First-principles data

HSE06 run on Ca₅Ge₂N₆ [C2/c, No. 15] finished: theoretical E_g (direct) = 3.36 eV, theoretical electronic band gap E_g with SOC included = 3.19 eV
r2SCAN+rVV10 run on CsYMgI₆ [P312, No. 149] finished: theoretical E_g (direct) = 3.63 eV, theoretical electronic band gap E_g with SOC included = 3.30 eV
r2SCAN+U run on CeVSbO6 [P-31c] finished: theoretical E_g (direct) = 0.23 eV, theoretical electronic band gap E_g with SOC included = 0.15 eV
HSE06 run on NaAlOS [Pmc2₁, No. 26] finished: theoretical E_g (direct) = 5.14 eV, theoretical electronic band gap E_g with SOC included = 4.72 eV
HSE06 run on NbOCl2 [C2/m] finished: theoretical E_g (direct) = 1.74 eV, theoretical electronic band gap E_g with SOC included = 1.64 eV
HSE06 run on BaAg₂GeSe₂S₂ [C2, No. 5] finished: theoretical E_g (direct) = 1.34 eV, theoretical electronic band gap E_g with SOC included = 1.29 eV
HSE06 run on MnGa₂PoO₈ [Cmmm, No. 65] finished: theoretical E_g (direct) = 1.33 eV, theoretical electronic band gap E_g with SOC included = 1.36 eV
HSE06 run on YInSe₂ [R3m, No. 160] finished: theoretical E_g (direct) = 2.31 eV, theoretical electronic band gap E_g with SOC included = 0.97 eV
HSE06 run on NaPaS3 [R-3] finished: theoretical E_g (direct) = 3.23 eV, theoretical electronic band gap E_g with SOC included = 2.97 eV, theoretical direct gap E_g,dir with spin-orbit coupling included = 3.05 eV
HSE06 run on K2LiVO4 [Cmc21] finished: theoretical E_g (direct) = 5.63 eV, theoretical electronic band gap E_g with SOC included = 5.60 eV
HSE06 run on CaGa₄Se₇ [Pmn2₁, No. 31] finished: theoretical E_g (direct) = 2.89 eV, theoretical electronic band gap E_g with SOC included = 2.80 eV
r2SCAN+rVV10 run on Nb₂Se₉ [C2/c, No. 15] finished: theoretical E_g (direct) = 0.87 eV
HSE06 run on NpCl₂F₂ [P-1, No. 2] finished: theoretical E_g (direct) = 3.34 eV
HSE06 run on BaCaCoO4 [P21/m] finished: theoretical E_g (direct) = 3.28 eV
HSE06 run on RbCaScF₆ [Imma, No. 74] finished: theoretical E_g (direct) = 8.12 eV, theoretical electronic band gap E_g with SOC included = 8.09 eV
HSE06 run on C₁₀H₂₄BrN₂NaO₅ [C2, No. 5] finished: theoretical E_g (direct) = 6.46 eV, theoretical electronic band gap E_g with SOC included = 6.33 eV
HSE06 run on platinum disulfide [Fd-3m, No. 227] finished: theoretical E_g (direct) = 2.20 eV, theoretical electronic band gap E_g with SOC included = 2.09 eV, theoretical direct gap E_g,dir with spin-orbit coupling included = 2.23 eV [experimental value: PtS2 (P-3m1): band gap = 0.95 eV (layer-type structure)]
r2SCAN run on RbEuP₄O₁₂ [P2₁/c, No. 14] finished: theoretical E_g (direct) = 0.78 eV
HSE06 run on YPO4 [P21/c] finished: theoretical E_g (direct) = 7.63 eV, theoretical electronic band gap E_g with SOC included = 7.62 eV [experimental value: YPO4 (I41/amd): optical gap = 8.55 eV (powder, 7 K, exciton peak in VUV luminescence excitation spectrum)]
r2SCAN run on BaSrGdNbO₆ [P-1, No. 2] finished: theoretical E_g (direct) = 3.47 eV
HSE06 run on NaYb(BH₄)₄ [C2/c, No. 15] finished: theoretical E_g (direct) = 4.30 eV
r2SCAN+rVV10 run on Rb₂FeCrSe₄ [Fddd, No. 70] finished: theoretical E_g (direct) = 0.79 eV
r2SCAN+rVV10 run on Pb₂AcPaS₆ [R3, No. 146] finished: theoretical E_g (direct) = 1.90 eV, theoretical electronic band gap E_g with SOC included = 1.59 eV
HSE06 run on CaGa2O4 [Pbcm] finished: theoretical E_g (direct) = 4.27 eV, theoretical electronic band gap E_g with SOC included = 4.27 eV
HSE06 run on Ba₃PuO₆ [P2₁/c, No. 14] finished: theoretical E_g (direct) = 2.87 eV
HSE06 run on BiZn2O2(PO4) [Pnma] finished: theoretical E_g (direct) = 4.67 eV, theoretical electronic band gap E_g with SOC included = 4.22 eV, theoretical direct gap E_g,dir with spin-orbit coupling included = 4.32 eV
HSE06 run on PbSnH₂Cl₈ [C2/m, No. 12] finished: theoretical E_g (direct) = 4.08 eV, theoretical electronic band gap E_g with SOC included = 3.92 eV, theoretical direct gap E_g,dir with spin-orbit coupling included = 4.04 eV
r2SCAN run on BaTiF6 [R-3m] finished: theoretical E_g (direct) = 5.17 eV
HSE06 run on Rb2KPdO2 [Pnnm] finished: theoretical E_g (direct) = 1.90 eV
HSE06 run on CuFe₂H₂As₂O₁₀ [P-1, No. 2] finished: theoretical E_g (direct) = 3.34 eV
HSE06 run on Sr2EuPaO6 [C2/m] finished: theoretical E_g (direct) = 3.49 eV
HSE06 run on monoclinic UMo₅O₁₆ finished: theoretical E_g (direct) = 1.69 eV